| Compound | Symmetry | Case | Functional | Remark | Computed band gap [eV] | experimental value |
|---|---|---|---|---|---|---|
| Co4Ag3Pd | R-3m | - | WC | - | 0.00 | - |
| RuGe | Pm-3m | - | r2SCAN | - | 0.00 | RuGe (B20 cubic, P213): band gap 0.15 eV (ceramic, electrical resistivity) |
| CdHgSTe(11-20) surface | R3m | 8.9 Å slab | HSE06+D3(BJ)-ATM | - | 1.71 | - |
| muriate of potash(110) surface | - | 11.3 Å slab | PBE+D3(BJ)-ATM | - | 4.34 | bulk KCl (rocksalt, Fm-3m): band gap 8.4 eV |
| ordered Ga0.5Al0.5N | P3m1 | - | HSE06@PBE | - | 4.24 | - |
| ordered InAs0.25P0.75 | P-43m | - | LDA | - | 0.26 | - |
| InNbP2Br2 | Pm | 2D slab, number of layers: 2 | HSE06@PBE | - | 0.65 | - |
| YNi2Pt3 | Cmmm | - | r2SCAN | - | 0.00 | - |
| half-Heusler ScAuSn | F-43m | (110) surface, 20.7 Å film | LAK | - | 0.00 | - |
| BaSr3F4Cl4 | I4mm | - | HSE06@PBE | - | 7.18 | - |
| Sc2SnO5 | - | (001) surface slab, ca. 10 Å thick, in the ordered crystal's own setting | rSCAN | - | 3.89 | - |
| CdAl | R-3m | - | PBE | - | 0.00 | - |
| NaLiGe2Si2N6 | Cm | - | optB88-vdW | - | 3.36 | - |
| Fe2TaVO8 | Amm2 | - | HSE06 | doubtful: the step to a band edge, which was taken from another method's bands, may not hold here | 2.81 | - |
| Hf2RuNi(110) surface | P4/mmm | 9.1 Å slab | PBEsol | - | 0.00 | - |
| MgZr3 | Pm-3m | - | PBEsol | - | 0.00 | - |
| Ga3As2Sb | Cc | - | HSE06@PBE | - | 0.89 | - |
| Ge4H | - | 2D slab, outermost H replaced by Br | HSE06 | - | 0.70 | - |
| cadmium metasilicate | C2/m | - | HSE06@PBE | - | 2.23 | CdSiO3 (P21/c): band gap 5.1 eV (powder, 10 K, synchrotron UV-VUV luminescence excitation edge) |
| BiSb3SeTe5 | Cm | - | PBE | - | 0.33 | - |
| TaMn(100) surface | Cmmm | 11.1 Å slab | r2SCAN | - | 0.00 | - |
| HfZrGe2O8 | I-4 | - | PBE | - | 3.83 | - |
| ordered Mg0.5Zn0.5O(11-20) surface | R-3m | 6.1 Å slab | PBE | - | 0.87 | Mg0.5Zn0.5O (alloy, P63mc): band gap 4.5 eV (film) |
| scheelite-type yttrium vanadate(001) surface | - | 11.3 Å slab | PBE | - | 2.67 | bulk YVO4 (zircon, I41/amd): band gap 3.8 eV (single crystal, optical absorption and reflectance) |
| corundum-type indium sesquioxide | R-3c | - | HSE06@PBE | - | 2.70 | optical gap 3.7 eV (corundum (α)) |
| magnesium carbodiimide | C2/m | - | rVV10 | - | 3.65 | - |
| Cd5ZnSe3Te3 | Cm | - | r2SCAN | - | 0.83 | - |
| W3MoTe2Se6 | Pm | - | LDA | - | 0.00 | - |
| Ga3P2As | P3m1 | (11-20) surface, 3.9 Å film | vdW-DF-cx | - | 1.89 | - |
| HfTaC2(10-10) surface | R-3m | 4.6 Å slab | PBEsol | - | 0.00 | - |
| ordered Cs0.5Li0.5Br | P4/nmm | - | PBEsol | - | 4.21 | - |
| MnFe2Co2(001) surface | C2/m | 9.1 Å slab | PBE | - | 0.00 | - |